Computed values

Q: What does PET-MAD-S 1.6 (machine-learned potential) give for WP4 (C2/c)?
A: The cell volume per atom is 16.3 Å^3/atom.

Task: estimate the MACE-MPA-0 (machine-learned potential) result for ZnSb2 (P21/c).
Answer: cell volume per atom 31.7 Å^3/atom

Task: estimate the PBEsol result for Co$_{10}$MoCrW$_{2}$Ti$_{2}$ (Imm2).
Answer: cell volume per atom 11.6 Å^3/atom

Q: What does HSE06 give for CaZnSe$_{2}$ (calcium zinc selenide) (Cmmm)?
A: The cell volume per atom is 30.5 Å^3/atom.

Task: estimate the PET-MAD-S 1.6 (machine-learned potential) result for PdAu2Zn6 (C2/m).
Answer: cell volume per atom 14.8 Å^3/atom

Q: What does PET-OMat-S (machine-learned potential) give for Cr$_{2}$Pd$_{3}$Pt$_{5}$ intermetallic (Pm) (remark: not the ground state)?
A: The cell volume per atom is 15.0 Å^3/atom.

Task: estimate the r2SCAN+D3(BJ) result for GaAlGe$_{2}$S$_{6}$ (P312).
Answer: cell volume per atom 20.2 Å^3/atom

Task: estimate the HSE06 result for Cd$_{2}$AgCu$_{3}$Ge$_{2}$S$_{2}$Te$_{6}$ (P1).
Answer: cell volume per atom 27.2 Å^3/atom

Q: What does r²SCAN give for Sc4CS3 (I4/mmm)?
A: The cell volume per atom is 16.6 Å^3/atom.

Q: What does HSE06 give for VCsAs$_{2}$S$_{7}$ (C2)?
A: The cell volume per atom is 28.7 Å^3/atom.

Q: What does PBEsol give for Ni3B2 (C2/m)?
A: The cell volume per atom is 8.3 Å^3/atom.

Task: estimate the r²SCAN result for SrCa2PSb (P4mm).
Answer: cell volume per atom 35.1 Å^3/atom

Q: What does r2SCAN+rVV10 give for PdSn intermetallic (P6$_{3}$/mmc)?
A: The cell volume per atom is 19.8 Å^3/atom.
Measurements on PdSn (Pnma) find a volume of 18.74 Å³/atom (diffraction).

Q: What does PET-OMAD-S (machine-learned potential) give for HfGe$_{6}$C$_{7}$ (Imm2)?
A: The cell volume per atom is 12.5 Å^3/atom.

Task: estimate the HSE06 result for CdSn$_{2}$SeTe$_{2}$ (C2).
Answer: cell volume per atom 29.2 Å^3/atom

Q: What does CHGNet 0.3.0 (machine-learned potential) give for TbNi2Ge2 (I4/mmm, no. 139)?
A: The cell volume per atom is 16.2 Å^3/atom.

Task: estimate the r2SCAN+rVV10 result for Sn$_{4}$Te$_{3}$S (Cmc2$_{1}$).
Answer: cell volume per atom 30.7 Å^3/atom

Q: What does PBEsol give for PtPd$_{3}$Ag$_{2}$ intermetallic (P2$_{1}$/m)?
A: The cell volume per atom is 15.2 Å^3/atom.

Task: estimate the r²SCAN result for ZrSe (I41md).
Answer: cell volume per atom 20.1 Å^3/atom

Task: estimate the SCAN+rVV10 result for Ta$_{4}$Se$_{5}$S$_{3}$ (Cm).
Answer: cell volume per atom 21.5 Å^3/atom

Task: estimate the vdW-DF2 result for ScPS$_{4}$ (P$\bar{1}$).
Answer: cell volume per atom 23.9 Å^3/atom

Task: estimate the PET-OMat-S (machine-learned potential) result for MgTe (Pmmn).
Answer: cell volume per atom 37.2 Å^3/atom
Measurements on MgTe (P63mc) find a volume of 33.00 Å³/atom (diffraction).

Q: What does PET-MAD-S 1.6 (machine-learned potential) give for Ba2AuSi (R3m)?
A: The cell volume per atom is 39.9 Å^3/atom.

Task: estimate the HSE06 result for MgCd3Zn2Te6 (Cm).
Answer: cell volume per atom 32.9 Å^3/atom